Computed values

YAlSi (space group Cmcm, #63) | DFT (r2SCAN) | volume 20 Å³ per atom [lab value: volume = 19.57 Å³/atom (diffraction)]